Calculated properties

Within PET-OMat-S (machine-learned potential), substitutional iridium on the platinum site in tetragonal SrPt2Cd4 (space group P42/mnm) (1 in 8) is found to have a substitution energy E_sub of 1.35 eV.
A neutral missing phosphorus atom (site 2 of 2) in rhombohedral Al5P2Sb3 (space group R3m) (70-atom cell, from the pure elements) was studied in MACE-MPA-0 (machine-learned potential), where its formation energy equals 2.58 eV.
Substitutional platinum on the magnesium site in orthorhombic magnesium germanium nitride (1 in 8) was studied in vdW-DF3-opt1, where its calculated electronic gap between occupied and empty levels equals 0.414 eV.
orthorhombic strontium orthosilicate (space group Fddd) was studied in PBEsol, where its average ε∞ equals 3.129 and its long-wavelength refractive index n∞ averaged over polarisation directions equals 1.769. Experimentally, Sr2SiO4 (P21/c) has a refractive index of 1.756 (at 589 nm, greatest principal value, immersion).